Simulation summary

* Cu2ZnI4 (copper zinc iodide) in No. 121, (1 0 1) surface, d_slab = 15.9 Å: HSE theoretical energy gap 3.29 eV; vs observed: Cu2ZnI4 (I-42m): band gap = 3.1 eV (film, optical absorption)
* MgZn2O3 in P-3m1, (11-20) surface, 7.5 Å film: r2SCAN+D3(BJ) theoretical energy gap 0.96 eV; vs observed: MgZn2O3 (alloy, P63mc): band gap = 3.99 eV (film, optical transmission)
* Mn2AuN (manganese gold nitride) in No. 166, (11-20) surface, d_slab = 8.6 Å: HISS theoretical energy gap 0.00 eV
* FePd6Zn5 intermetallic in No. 12, (1 0 0) surface, d_slab = 13.0 Å: GGA-PBEsol theoretical energy gap 0.00 eV